First-principles data

In experiments on TaTe2 (C2/m), the volume is 26.32 Å³/atom (diffraction).
Q: What does r²SCAN+D3(BJ) give for TaTe2 in Pa-3?
A: The average volume per atom is 26.4 Å³ per atom.

Task: estimate the r2SCAN result for LiAgCrO4 in I-4.
Answer: average volume per atom 14.5 Å³ per atom

Task: estimate the PET-OMAD-S+D3(BJ) (machine-learned potential) result for AlIn2Se2Te in Cm, #8 (-3% biaxial strain in the (001) plane).
Answer: average volume per atom 26.6 Å³ per atom

Task: estimate the PBEsol result for ordered Ga0.875Al0.125As0.25Sb0.75 in Pm, #6 (+0.8% biaxial strain in the (001) plane).
Answer: average volume per atom 27.3 Å³ per atom

Task: estimate the r2SCAN result for AsIn4N2P in Pmm2, #25 (at 4.5 GPa).
Answer: average volume per atom 19.9 Å³ per atom

Task: estimate the HSE06 result for Ge5Nb2SiTa in C2, #5 (+2.4% biaxial strain in the (001) plane).
Answer: average volume per atom 16.3 Å³ per atom

Experiment gives unstrained C14H4S12 (P-1) a volume of 15.67 Å³/atom (292 K, diffraction).
Q: What does rVV10 give for C14H4S12 in P-1, #2 (+3% uniaxial strain along [010])?
A: The average volume per atom is 15.4 Å³ per atom.

Task: estimate the MACE-MPA-0 (machine-learned potential) result for PdSiV in Pnma, #62.
Answer: average volume per atom 13.8 Å³ per atom

Q: What does PET-OMat-S (machine-learned potential) give for Cr2Si2Y in I4/mmm, #139 (+1% biaxial strain in the (001) plane)?
A: The average volume per atom is 16.3 Å³ per atom.

Task: estimate the PBEsol result for TaNb in P4/mmm.
Answer: average volume per atom 17.6 Å³ per atom

Q: What does rVV10 give for C17H10N5O8Se4 in P-1, #2?
A: The average volume per atom is 12.0 Å³ per atom.

Task: estimate the SevenNet-l3i5 (machine-learned potential) result for BaAl2Sn2O8 in P-3.
Answer: average volume per atom 18.0 Å³ per atom